Simulation summary

According to PBEsol, a (100) slab of alpha-Na2UO4 (14.2 Å film) has a computed energy gap of 1.7 eV.
At the HISS+SOC level, a (100) slab of tetragonal HfNiGe2 (space group P4/nmm) (5.7 Å film) shows a computed energy gap of 0.0 eV.
According to r2SCAN+rVV10, a (110) slab of tetragonal Ti2CoCu (space group P4mm) (8.6 Å film) (remark: doubtful) has a computed energy gap of 0.0 eV.
At the r2SCAN+D4 level, a (110) slab of monoclinic Ga2Si2O7 (space group C2/m) (14.5 Å film) shows a computed energy gap of 3.9 eV.
At the BEEF-vdW level, a (11-20) slab of rhombohedral Y4SeS2 (space group R-3m) (7.7 Å film) shows a computed energy gap of 0.0 eV.
According to HSE06, the (11-20) surface of Li2TlAsI6 (space group R-3) (10.8 Å film) has a computed energy gap of 2.6 eV.
At the r2SCAN level, Sr2CaGa2P4 (space group P1) shows a computed energy gap of 1.4 eV.
At the HSE06 level, a (001) slab of tetragonal HfTi4N4 (space group I4/m) (6.3 Å film) shows a computed energy gap of 0.0 eV.
According to r2SCAN+SOC, a (100) slab of tetragonal TiRhPtZn (space group I-4m2) (8.0 Å film) has a computed energy gap of 0.0 eV.
According to HSE06, the (001) surface of HfS2 (space group Fd-3m) (7.7 Å film) has a computed energy gap of 1.6 eV. In experiments on bulk HfS2 (1T, CdI2-type, P-3m1), the band gap is 1.99 eV (300 K, optical absorption).
According to HSE06, a (100) slab of tetragonal BeHg3S4 (space group I-42m) (14.0 Å film) has a computed energy gap of 1.5 eV.
According to HSE06, CdZn5Se4S2 (space group P31m) has a computed energy gap of 2.4 eV.